Simulation summary

Formula	Symmetry	System	observed	Method	Result
Ba2RhVO6	Fm-3m	on the lattice of Ba2RhNbO6	-	HSE06 hybrid DFT	theoretical band gap E_g 1.7 eV
ordered WGe0.2Si0.8	P4/mmm	-	-	PET-MAD-S 1.6 (machine-learned potential)	frequency of the lowest Γ-point optical mode (negative values denote imaginary frequencies) 64.13 1/cm
MgHfZn	I4mm	-	-	r2SCAN+rVV10	near-Fermi-level density of states (DOS, window half-width ≈ 0.2 eV) 0.557 states/eV per atom; average Fermi velocity 4.832 10⁵ m/s; polarization-averaged intraband plasma energy 4.467 eV; in-plane Drude plasma frequency 5.112 eV; c-axis Drude plasma frequency 2.757 eV; directionally averaged resistivity–mean free path product 13.17 10⁻¹⁶ Ω m²
WC-type ZrTe	-	+1.6% biaxial strain in the (10-10) plane	unstrained ZrTe (P-6m2): volume 23.68 Å³/atom (diffraction)	rSCAN	volume per atom 25 Å³/atom